Calculated properties

Task: estimate the DFT-r2SCAN result for Ni3Pt5Si4 (I-42m) (I-42m order with 42% unlike pairs).
Answer: near-Fermi-level density of states (DOS, window half-width ≈ 0.4 eV) 0.392 states/eV per atom and ΔE relative to the I-42m ordered structure (75% unlike pairs) 24.99 meV per atom

Task: estimate the DFT (LDA) result for C50H48N6Se2 (P-1) (remark: doubtful).
Answer: me* 2.41 mₑ

Q: What does DFT-r2SCAN give for MnOsCo6Ga4 (I4/mmm) (remark: doubtful: it includes the strain energy of another functional's geometry)?
A: The ΔHf is -0.04 eV/atom.

Q: What does HSE12s give for NpIr2 (Fd-3m)?
A: The near-Fermi-level density of states (DOS, window half-width ≈ 0.2 eV) is 0.567 states/eV per atom, the spin polarization near the Fermi level is 48.05 % and the maximum atom-resolved spin moment is 3.790 μB.
In the lab, it shows an ordered moment of 0.6 μB (polycrystal, for Np, 237Np Mössbauer hyperfine field).

Task: estimate the DFT-r2SCAN result for K6ZnCdH10 (I-42m) (+2% isotropic strain within the (001) plane).
Answer: calculated E_gap 4.07 eV

Q: What does DFT-PBEsol give for Co2Pd5Ni5 (C2/m)?
A: The net magnetization is 0.73 μB per atom.

Task: estimate the DFT-HSE06 result for orthorhombic germanium monosulfide.
Answer: calculated E_gap 1.73 eV
In experiments on it, the band gap is 1.6 eV.

Task: estimate the HSE06+D3 result for In2Te2ClBr (Cm).
Answer: calculated min. direct gap 2.440 eV and orientationally averaged effective hole mass (harmonic average) 0.978 mₑ